Simulation summary

PuTe2 (P4/nmm) / PBEsol / resistivity ρa at T = 300 K: 29 μΩ·cm / resistivity parallel to c at 300 K: 370 μΩ·cm
Sc3MgCu2 (P4/mmm) / r2SCAN / resistivity ρa at T = 300 K: 37 μΩ·cm / resistivity parallel to c at 300 K: 44 μΩ·cm
Y2Cu2In (P4/mbm) / r2SCAN / resistivity ρa at T = 300 K: 56 μΩ·cm / resistivity parallel to c at 300 K: 30 μΩ·cm
MoCoP2 (P63/mmc) / r2SCAN / resistivity ρa at T = 300 K: 30 μΩ·cm / resistivity parallel to c at 300 K: 22 μΩ·cm
Dy5Ni2Sb (I4/mcm) / r2SCAN / resistivity ρa at T = 300 K: 210 μΩ·cm / resistivity parallel to c at 300 K: 170 μΩ·cm
Hf2Zn (I4/mmm) / r2SCAN / resistivity ρa at T = 300 K: 26 μΩ·cm / resistivity parallel to c at 300 K: 49 μΩ·cm
ZrTiSbP (P63mc) / r2SCAN / resistivity ρa at T = 300 K: 33 μΩ·cm / resistivity parallel to c at 300 K: 34 μΩ·cm
TiMnAl2 (P4/mmm) / PBEsol / resistivity ρa at T = 300 K: 20 μΩ·cm / resistivity parallel to c at 300 K: 22 μΩ·cm
Fe2AlB2 MAB phase / PBEsol / resistivity ρa at T = 300 K: 28 μΩ·cm / b-axis resistivity at 300 K: 47 μΩ·cm / resistivity parallel to c at 300 K: 26 μΩ·cm; vs measured: resistivity = 230 μΩ cm (polycrystal, 295 K)
MgIr2 (P63/mmc) / PBEsol+SOC / resistivity ρa at T = 300 K: 55 μΩ·cm / resistivity parallel to c at 300 K: 43 μΩ·cm
SrMg2Au (Cmcm) / r2SCAN / resistivity ρa at T = 300 K: 14 μΩ·cm / b-axis resistivity at 300 K: 24 μΩ·cm / resistivity parallel to c at 300 K: 18 μΩ·cm
YbIn2 (P6_3/mmc) / r2SCAN / resistivity ρa at T = 300 K: 16 μΩ·cm / resistivity parallel to c at 300 K: 37 μΩ·cm
Ta3C2 (R-3m) / PBEsol+SOC / resistivity ρa at T = 300 K: 19 μΩ·cm / resistivity parallel to c at 300 K: 9.3 μΩ·cm
V3B4 (Immm) / r2SCAN / resistivity ρa at T = 300 K: 8.7 μΩ·cm / b-axis resistivity at 300 K: 11 μΩ·cm / resistivity parallel to c at 300 K: 11 μΩ·cm
Y3Ir2In3 (P-62m) / PBEsol+SOC / resistivity ρa at T = 300 K: 85 μΩ·cm / resistivity parallel to c at 300 K: 46 μΩ·cm
HoAu2 (I4/mmm) / r2SCAN / resistivity ρa at T = 300 K: 11 μΩ·cm / resistivity parallel to c at 300 K: 8.2 μΩ·cm
WMo3 (R-3m) / r2SCAN / resistivity ρa at T = 300 K: 5.5 μΩ·cm / resistivity parallel to c at 300 K: 5.5 μΩ·cm
LaIrP (I41md) / r2SCAN / resistivity ρa at T = 300 K: 100 μΩ·cm / resistivity parallel to c at 300 K: 100 μΩ·cm
Sr2CuGe3 (Fmmm) / r2SCAN / resistivity ρa at T = 300 K: 45 μΩ·cm / b-axis resistivity at 300 K: 100 μΩ·cm / resistivity parallel to c at 300 K: 45 μΩ·cm
Nb4N5 (I4/m) / r2SCAN / resistivity ρa at T = 300 K: 140 μΩ·cm / resistivity parallel to c at 300 K: 76 μΩ·cm
LaPdAu4 (P-6m2) / PBEsol+SOC / resistivity ρa at T = 300 K: 41 μΩ·cm / resistivity parallel to c at 300 K: 18 μΩ·cm
ScPdZn (Cmcm) / r2SCAN / resistivity ρa at T = 300 K: 12 μΩ·cm / b-axis resistivity at 300 K: 23 μΩ·cm / resistivity parallel to c at 300 K: 22 μΩ·cm
SrPd2P2 (I4/mmm) / r2SCAN / resistivity ρa at T = 300 K: 36 μΩ·cm / resistivity parallel to c at 300 K: 14 μΩ·cm
Ba3GaGe3 (Imm2) / r2SCAN / resistivity ρa at T = 300 K: 56 μΩ·cm / b-axis resistivity at 300 K: 210 μΩ·cm / resistivity parallel to c at 300 K: 1000 μΩ·cm
theta-CuAl2 (I4/mcm) / r2SCAN / resistivity ρa at T = 300 K: 5.7 μΩ·cm / resistivity parallel to c at 300 K: 5.4 μΩ·cm; vs measured: resistivity = 6.5 μΩ cm (295 K)
BaCuIn2Ge (I4mm) / r2SCAN / resistivity ρa at T = 300 K: 16 μΩ·cm / resistivity parallel to c at 300 K: 63 μΩ·cm
YbMg2 (P63/mmc) / r2SCAN / resistivity ρa at T = 300 K: 13 μΩ·cm / resistivity parallel to c at 300 K: 13 μΩ·cm
Nb5N6 (P6_3/mcm) / r2SCAN / resistivity ρa at T = 300 K: 160 μΩ·cm / resistivity parallel to c at 300 K: 140 μΩ·cm
La2Ru3RhSi4 (P-4m2) / r2SCAN / resistivity ρa at T = 300 K: 35 μΩ·cm / resistivity parallel to c at 300 K: 14 μΩ·cm
WRh3 (P6_3/mmc) / PBEsol+SOC / resistivity ρa at T = 300 K: 22 μΩ·cm / resistivity parallel to c at 300 K: 18 μΩ·cm
NdMg12 (I4/mmm) / r2SCAN / resistivity ρa at T = 300 K: 19 μΩ·cm / resistivity parallel to c at 300 K: 7.8 μΩ·cm
YRh4Ge2 (Pnma) / PBEsol / resistivity ρa at T = 300 K: 130 μΩ·cm / b-axis resistivity at 300 K: 43 μΩ·cm / resistivity parallel to c at 300 K: 110 μΩ·cm